magnesium thiogallate in I-42m, No. 121
functional: r2SCAN+rVV10
maximum zone-center phonon frequency without the nonanalytic correction: 366 cm^-1
strongest Raman mode frequency: 227 cm^-1
Raman scattering efficiency of the strongest peak above 50 cm⁻¹: 759.5 10⁻⁹ per cm and steradian
total Raman dS/dΩ (non-LO modes with ω > 50 cm⁻¹): 1425.9 10⁻⁹ per cm and steradian
integrated intensity of the strongest Raman peak relative to the total above 50 cm⁻¹ (LO modes excluded): 53 %

ScRu2Si2 in Pbcm
functional: DFT-r2SCAN
maximum zone-center phonon frequency without the nonanalytic correction: 483 cm^-1
lowest optical phonon frequency: 98 cm^-1
frequency ω for in-phase motion of scandium and its periodic copies: 228 cm^-1

LaGe3 in R-3m
functional: DFT-r2SCAN
maximum zone-center phonon frequency without the nonanalytic correction: 218 cm^-1
lowest optical phonon frequency: -32 cm^-1

NaBaP in P-62m, No. 189
functional: DFT-r2SCAN
maximum zone-center phonon frequency without the nonanalytic correction: 212 cm^-1
wavenumber of the most intense infrared absorption band: 161 cm^-1
IR intensity ratio I_max/ΣI: 43 %
integrated intensity of the strongest infrared band: 575 km/mol per formula unit
summed intensity of all IR-active modes per unit volume: 15.79 km/mol per Å³

MoAl5 in R-3c, No. 167
functional: DFT-r2SCAN
maximum zone-center phonon frequency without the nonanalytic correction: 415 cm^-1
lowest optical phonon frequency: 157 cm^-1
r.m.s. frequency √⟨ω²⟩ of the vibrational modes: 271 cm^-1

Li2RuIn in F-43m, No. 216
functional: DFT-r2SCAN
maximum zone-center phonon frequency without the nonanalytic correction: 386 cm^-1
lowest optical phonon frequency: 171 cm^-1
r.m.s. frequency √⟨ω²⟩ of the vibrational modes: 258 cm^-1

RbLaMo2O8 in P4/nnc, No. 126
functional: DFT-r2SCAN
maximum zone-center phonon frequency without the nonanalytic correction: 937 cm^-1
wavenumber of the most intense Raman band in the 120–400 cm⁻¹ region: 315 cm^-1
Raman scattering efficiency of the strongest peak in the 120–400 cm⁻¹ range: 146.0 10⁻⁹ per cm and steradian
Raman efficiency summed over all non-longitudinal modes between 120 and 400 cm⁻¹: 443.0 10⁻⁹ per cm and steradian
fraction of the full spectrum's integrated Raman intensity due to the strongest line from 120 to 400 cm⁻¹: 15 %

LiMg2CoO4 in Cmmm, No. 65
functional: r2SCAN+rVV10
maximum zone-center phonon frequency without the nonanalytic correction: 613 cm^-1
wavenumber of the most intense infrared absorption band: 487 cm^-1
IR intensity ratio I_max/ΣI: 18 %
integrated intensity of the strongest infrared band: 810 km/mol per formula unit
summed intensity of all IR-active modes per unit volume: 66.62 km/mol per Å³

Na3H2 in Pm-3m
functional: DFT-r2SCAN
maximum zone-center phonon frequency without the nonanalytic correction: 659 cm^-1
lowest optical phonon frequency: -585 cm^-1

CsBa2SnS4Cl in I4/mcm, No. 140
functional: r2SCAN+rVV10
maximum zone-center phonon frequency without the nonanalytic correction: 384 cm^-1
wavenumber of the most intense Raman band in the 120–400 cm⁻¹ region: 374 cm^-1
Raman scattering efficiency of the strongest peak in the 120–400 cm⁻¹ range: 728.7 10⁻⁹ per cm and steradian
Raman efficiency summed over all non-longitudinal modes between 120 and 400 cm⁻¹: 1238.3 10⁻⁹ per cm and steradian
fraction of the full spectrum's integrated Raman intensity due to the strongest line from 120 to 400 cm⁻¹: 51 %

SrThO3 in R3c
functional: DFT-r2SCAN
maximum zone-center phonon frequency without the nonanalytic correction: 667 cm^-1
Raman scattering efficiency of the strongest peak in the 120–400 cm⁻¹ range: 46.9 10⁻⁹ per cm and steradian
Raman efficiency summed over all non-longitudinal modes between 120 and 400 cm⁻¹: 213.0 10⁻⁹ per cm and steradian
fraction of the full spectrum's integrated Raman intensity due to the strongest line from 120 to 400 cm⁻¹: 22 %

YCuSi in P63/mmc
functional: DFT-r2SCAN
maximum zone-center phonon frequency without the nonanalytic correction: 334 cm^-1
lowest optical phonon frequency: 97 cm^-1
r.m.s. frequency √⟨ω²⟩ of the vibrational modes: 196 cm^-1

Cs2PaTaO6 in Fm-3m, No. 225
functional: DFT-r2SCAN
maximum zone-center phonon frequency without the nonanalytic correction: 782 cm^-1
wavenumber of the most intense Raman band in the 120–400 cm⁻¹ region: 384 cm^-1
Raman scattering efficiency of the strongest peak in the 120–400 cm⁻¹ range: 18.7 10⁻⁹ per cm and steradian
Raman efficiency summed over all non-longitudinal modes between 120 and 400 cm⁻¹: 33.3 10⁻⁹ per cm and steradian
fraction of the full spectrum's integrated Raman intensity due to the strongest line from 120 to 400 cm⁻¹: 19 %

V3RhH in Ama2
functional: r2SCAN+rVV10
maximum zone-center phonon frequency without the nonanalytic correction: 1731 cm^-1
lowest optical phonon frequency: 122 cm^-1
frequency ω for in-phase motion of hydrogen and its periodic copies: 1389 cm^-1

CaAu2Ge2 in I4/mmm, No. 139
functional: DFT-r2SCAN
maximum zone-center phonon frequency without the nonanalytic correction: 246 cm^-1
lowest optical phonon frequency: 11 cm^-1
frequency ω for in-phase motion of calcium and its periodic copies: 126 cm^-1

Li2As in Pnma
functional: DFT-r2SCAN
maximum zone-center phonon frequency without the nonanalytic correction: 462 cm^-1
lowest optical phonon frequency: 61 cm^-1
r.m.s. frequency √⟨ω²⟩ of the vibrational modes: 269 cm^-1

AlTeBr in Pca2_1, No. 29
functional: r2SCAN+rVV10
maximum zone-center phonon frequency without the nonanalytic correction: 412 cm^-1
wavenumber of the most intense Raman band in the 120–400 cm⁻¹ region: 125 cm^-1
Raman scattering efficiency of the strongest peak in the 120–400 cm⁻¹ range: 1236.1 10⁻⁹ per cm and steradian
Raman efficiency summed over all non-longitudinal modes between 120 and 400 cm⁻¹: 1312.8 10⁻⁹ per cm and steradian
fraction of the full spectrum's integrated Raman intensity due to the strongest line from 120 to 400 cm⁻¹: 55 %

AlCl3 in C2/m
functional: r2SCAN+rVV10
maximum zone-center phonon frequency without the nonanalytic correction: 448 cm^-1
wavenumber of the most intense Raman band in the 120–400 cm⁻¹ region: 309 cm^-1
Raman scattering efficiency of the strongest peak in the 120–400 cm⁻¹ range: 131.9 10⁻⁹ per cm and steradian
Raman efficiency summed over all non-longitudinal modes between 120 and 400 cm⁻¹: 171.4 10⁻⁹ per cm and steradian
fraction of the full spectrum's integrated Raman intensity due to the strongest line from 120 to 400 cm⁻¹: 76 %

SrHg2Ge2 in I4/mmm
functional: DFT-r2SCAN
maximum zone-center phonon frequency without the nonanalytic correction: 239 cm^-1
lowest optical phonon frequency: 23 cm^-1
frequency ω for in-phase motion of strontium and its periodic copies: 70 cm^-1

CaCo2Ge2 in I4/mmm, No. 139
functional: DFT-r2SCAN
maximum zone-center phonon frequency without the nonanalytic correction: 306 cm^-1
lowest optical phonon frequency: 153 cm^-1
frequency ω for in-phase motion of calcium and its periodic copies: 178 cm^-1

Li2IrIn in F-43m, No. 216
functional: DFT-r2SCAN
maximum zone-center phonon frequency without the nonanalytic correction: 384 cm^-1
lowest optical phonon frequency: 149 cm^-1
r.m.s. frequency √⟨ω²⟩ of the vibrational modes: 253 cm^-1

Ta2MoH2 in Imm2, No. 44
functional: DFT-r2SCAN
maximum zone-center phonon frequency without the nonanalytic correction: 1499 cm^-1
lowest optical phonon frequency: 119 cm^-1
frequency ω for in-phase motion of hydrogen and its periodic copies: 1303 cm^-1

CsSb(PO4)2 in R-3
functional: DFT-r2SCAN
maximum zone-center phonon frequency without the nonanalytic correction: 1278 cm^-1
wavenumber of the most intense Raman band in the 120–400 cm⁻¹ region: 377 cm^-1
Raman scattering efficiency of the strongest peak in the 120–400 cm⁻¹ range: 246.1 10⁻⁹ per cm and steradian
Raman efficiency summed over all non-longitudinal modes between 120 and 400 cm⁻¹: 318.3 10⁻⁹ per cm and steradian
fraction of the full spectrum's integrated Raman intensity due to the strongest line from 120 to 400 cm⁻¹: 56 %

cesium sodium yttrium chloride in Fm-3m, No. 225
functional: r2SCAN+rVV10
maximum zone-center phonon frequency without the nonanalytic correction: 295 cm^-1
wavenumber of the most intense Raman band in the 120–400 cm⁻¹ region: 125 cm^-1
Raman scattering efficiency of the strongest peak in the 120–400 cm⁻¹ range: 91.1 10⁻⁹ per cm and steradian
Raman efficiency summed over all non-longitudinal modes between 120 and 400 cm⁻¹: 119.1 10⁻⁹ per cm and steradian
fraction of the full spectrum's integrated Raman intensity due to the strongest line from 120 to 400 cm⁻¹: 76 %
lab value: highest zone-centre phonon 285 cm⁻¹ (Raman spectroscopy)